- SrCuCo2F8 in Cmmm, (010) surface, 10.8 Å film: HSE06 IP 6.90 eV
- Ti11Sb5 in No. 5, Bi atom occupying a Sb lattice site (site 1 of 2), substitution level 1/10: HSE06 energy of substitution 1.25 eV
- Ca2Pt4NiGe3 in P-4m2, neutral H interstitial, 30-atom cell: r²SCAN DOS near E_F (about ±0.4 eV) 0.549 states/eV per atom
- Ba3SiO5 (tribarium silicate) in No. 140, Cs atom occupying a Ba lattice site (8-fold site), substitution level 1/12: BEEF-vdW (remark: doubtful: it includes the strain energy of another functional's geometry) energy of substitution 4.09 eV
- BaTiO3 (barium titanate) in No. 12, neutral O monovacancy (site 2 of 3), supercell size: 30 atoms, reference: pure elements: HSE06 defect formation enthalpy ΔH_f 5.72 eV
- BaLaCuS3 in P21/m, (010) surface, 4.1 Å film: AM05 electron affinity χ 1.80 eV
- MgLaY, (100) film, about 8 Å thick, with In for the outermost Mg: MS1 DOS near E_F (about ±0.2 eV) 1.690 states/eV per atom
- MoAl, (100) film, about 8 Å thick, with Si for the outermost Al: HSE06 DOS near E_F (about ±0.2 eV) 0.590 states/eV per atom
- SrLaFeSnO6 in No. 7, Sb atom occupying a Sn lattice site, substitution level 1/4: HSE06 (remark: not the ground state) energy of substitution 0.90 eV
- ordered In0.25Ga0.75As0.25Sb0.75 in No. 6: HSE06 calculated highest occupied to lowest unoccupied eigenvalue gap 0.061 eV
- ordered GaP0.4Sb0.6(100) surface in No. 44, thickness t = 4.1 Å: PBEsol+D3(BJ) calculated E_g 1.40 eV [measured: GaP0.4Sb0.6 (alloy, zinc blende, F-43m): band gap 1.04 eV (film, 300 K, spectroscopic ellipsometry)]
- Ta4Ru in I4/m: r²SCAN DOS near E_F (about ±0.2 eV) 0.590 states/eV per atom
- Zn7SeTe6 in R3m: PBE0 calculated largest eigenvalue gap in the neighborhood of the Fermi level 2.334 eV, calculated highest occupied to lowest unoccupied eigenvalue gap 2.334 eV
- ScPdP in No. 157, neutral P monovacancy (next to 6 Pd and 3 Sc), periodic cell with 27 atoms: GGA-PBEsol DOS near E_F (about ±0.4 eV) 0.286 states/eV per atom
- Ti2Ag5 in No. 139: SevenNet-0 (machine-learned potential) bulk modulus B 95 GPa
- Hf2NbS3Te3 in P3m1: rVV10 DOS near E_F (about ±0.4 eV) 0.455 states/eV per atom
- SrCa5S6 in No. 12: HSE06 (remark: doubtful) CBM effective mass 0.40 m_e
- ordered GeSe0.5Te0.5 in No. 26: GW (G₀W₀@r²SCAN) calculated E_g 0.86 eV
- La2Rh3Ge(10-10) surface in No. 194, thickness t = 14.6 Å: HISS (remark: doubtful: it includes the strain energy of another functional's geometry) E_surf 1.21 J/m^2
- CsAlSe2(001) surface in No. 15, thickness t = 16.6 Å: HSEsol (remark: doubtful: it includes the strain energy of another functional's geometry) E_surf 0.45 J/m^2
- orthorhombic barium orthosilicate: LDA calculated largest eigenvalue gap in the neighborhood of the Fermi level 4.742 eV, calculated highest occupied to lowest unoccupied eigenvalue gap 4.742 eV
- Y3AgZn2 in P4/mmm, (110) surface, 10.0 Å film: HSE06 DOS near E_F (about ±0.2 eV) 0.704 states/eV per atom
- Ba2Ca2P2O in No. 139: optB88-vdW elastic stiffness constant C44 25.46 GPa, Voigt-Reuss-Hill Poisson ratio ν_VRH 0.226, polycrystalline P-wave velocity 5.036 km s⁻¹, speed of sound (shear waves, polycrystal) 2.997 km s⁻¹, Debye temperature from elastic wave velocities 334.2 K
- CaNi2Ga2, slab cut parallel to the (100) plane, approximately 8 Å thick, with Eu on the outermost Ca sites: HISS calculated E_g 0.00 eV